Simulation summary

Ba2Pd2SeS3 (space group Ima2) / HLE16 (remark: doubtful) / directionally averaged hole effective mass (harmonic mean): 2.113 mₑ
ScCsSe2O8 (space group P-3m1, No. 164) / PBEsol (remark: doubtful: two programs disagree under PBEsol) / directionally averaged hole effective mass (harmonic mean): 3.307 mₑ
Au2BiSe (space group R-3m) / HSE06 / calculated VBM–CBM gap: 0.0 eV
Hf3C2N (space group P-3m1) / PBEsol (remark: without LO-TO splitting) / highest optical phonon frequency at Γ: 658 cm^-1
MgGa2S2Se2 (space group P1) / r²SCAN / V/N: 24 Å³/atom
C22H18O2 (space group P-1, No. 2), 2 GPa / rVV10 (remark: doubtful: the result may have an error that comes from the set-up or the analysis) / distance from carbon to the furthest atom in its first coordination sphere: 1.518 Å
Li2InAsI6 (space group R-3, No. 148) / MACE-MPA-0 (machine-learned potential) / V/N: 38 Å³/atom
GaSBr (space group Amm2, No. 38) / r2SCAN+D3(BJ) / directionally averaged hole effective mass (harmonic mean): 0.773 mₑ
CuO2 (space group R-3m, No. 166) / rev-vdW-DF2 / V/N: 10 Å³/atom; vs measured: CuO2 (Fmmm): volume = 18.93 Å³/atom (diffraction)
YInCO (space group P63mc, No. 186) / PBEsol / directionally averaged hole effective mass (harmonic mean): 0.505 mₑ / median optical transition energy E_med: 4.487 eV
PtAg3Cu4 (space group Pmm2, No. 25) / AM05 / DOS near E_F (about ±0.2 eV): 0.246 states/eV per atom
RbCrSe2O8 (space group P-3), spins up-up-down / HSE06 / calculated VBM–CBM gap: 4.7 eV
Cu3BS4 (space group I-42m, No. 121) / BEEF-vdW / V/N: 16 Å³/atom
Hf3SSe3Te2 (space group P3m1, No. 156) / r2SCAN-L (remark: doubtful: it includes the strain energy of another functional's geometry) / enthalpy of formation: -1.3 eV per atom
Yb2PdAuSb2 (space group P-4m2) / HSEsol / DOS near E_F (about ±0.2 eV): 0.417 states/eV per atom
Pb2AlTaO6 (space group Fm-3m) / r²SCAN / enthalpy of formation: -2.5 eV per atom
WMoAs2Br2 (space group P3m1), +2% biaxial strain in the (0001) plane, other dimensions held / r2SCAN+rVV10 / conduction-band effective mass: 0.60 mₑ
La3FeAl2O9 (space group Cmmm), +1.6% uniaxial strain along [010] / PBEsol / magnetic moment per atom: 0.1 μ_B/atom
Hf4SnC3 (space group P63/mmc) / PET-OMAD-S (machine-learned potential) / enthalpy of formation: -1.0 eV per atom
In2AlAs3 (space group I4/mmm, No. 139) / TM (remark: doubtful: it includes the strain energy of another functional's geometry) / enthalpy of formation: -0.1 eV per atom
Ba3HfTiMnO9 (space group P3m1, No. 156) / MACE-MPA-0 (machine-learned potential) / V/N: 13 Å³/atom
InS (space group I4/mmm, No. 139), 1.5 GPa / r²SCAN / V/N: 22 Å³/atom; vs measured: InS (Pnnm) at ambient pressure: volume = 23.29 Å³/atom (diffraction)
GeBiSbTe4 (space group Cm), -2.4% biaxial strain in the (100) plane / r2SCAN+rVV10 / V/N: 32 Å³/atom
MgHg2Zn3Te6 (space group Pmm2) / PBEsol+D3 / calculated VBM–CBM gap: 0.7 eV